DFT results

Formula, Symmetry, Case, Theory, Volume per atom [Å^3/atom], experiment
body-centered cubic W, -, -, PBE, 16, "volume 15.85 Å³/atom (298 K, diffraction)"
SnGe3Se4, Pm, -, SevenNet-l3i5 (machine-learned potential), 25, -
AsNb, I4_1md, uniaxial strain ∥ [100]: -1.5%, PET-OMat-S+D3(BJ) (machine-learned potential), 17, unstrained AsNb (I41md): volume 17.39 Å³/atom (diffraction)
PtNiTe2, R3m, -, PET-OMAD-S (machine-learned potential), 21, -
Al4LaTi, P6/mmm, uniaxial strain ∥ [11-20]: +4.5%, r2SCAN+SOC, 21, -
NaBiS2, I41/amd, -, LDA, 22, -
CrO6Te, P4mm, under 5 GPa, PBEsol, 12, -
BiCuNiSn, P3m1, -, rSCAN, 19, -